Computed values

SnO (Pca2<sub>1</sub>), -1.5% strain applied along the [100] axis by rev-vdW-DF2 -> cell volume per atom 19.2 Å3/atom; vs experimental value: unstrained SnO (P4/nmm): volume 17.48 Å³/atom (diffraction)
SrCuPb (P6<sub>3</sub>/mmc) by HSEsol (remark: doubtful: it relaxed to a cell whose proportions differ from the given one's by over 8%) -> cell volume per atom 27.3 Å3/atom
ScPtCo<sub>2</sub> (P4/mmm) by hybrid DFT (HSE06) -> cell volume per atom 14.7 Å3/atom
MnFe14Si (Cmmm), +1.5% uniaxial strain along [100] by PET-OMat-S (machine-learned potential) -> cell volume per atom 11.3 Å3/atom
RbCdInCl<sub>6</sub> (P312) by DFT (PBEsol) -> cell volume per atom 31.0 Å3/atom
ScGa<sub>2</sub>AlN<sub>4</sub> (Pmm2) by PET-OMat-S (machine-learned potential) -> cell volume per atom 12.2 Å3/atom
LuOBr (Pmmn) by r2SCAN+D3(BJ) -> cell volume per atom 22.5 Å3/atom; vs experimental value: LuOBr (P4/nmm): volume 19.73 Å³/atom (293 K, diffraction)
FeCo<sub>2</sub>Zn (Fm-3m) by DFT (r2SCAN) -> cell volume per atom 11.4 Å3/atom
tetragonal β-Bi<sub>2</sub>O<sub>3</sub>, under biaxial strain of +0.5% in the (001) plane by DFT (PBEsol) -> cell volume per atom 16.9 Å3/atom; vs experimental value: unstrained Bi2O3 (P-421c): volume 16.91 Å³/atom (diffraction)
NiCdF6 (R-3), -2% uniaxial strain along [0001] by PET-OMat-S (machine-learned potential) -> cell volume per atom 13.2 Å3/atom
Mn<sub>2</sub>Fe<sub>5</sub>Co<sub>3</sub> (P2/m) by MEAM (force field) -> cell volume per atom 11.7 Å3/atom
MgHf<sub>4</sub>TiNi<sub>6</sub> (Imm2) by DFT (PBEsol) -> cell volume per atom 14.9 Å3/atom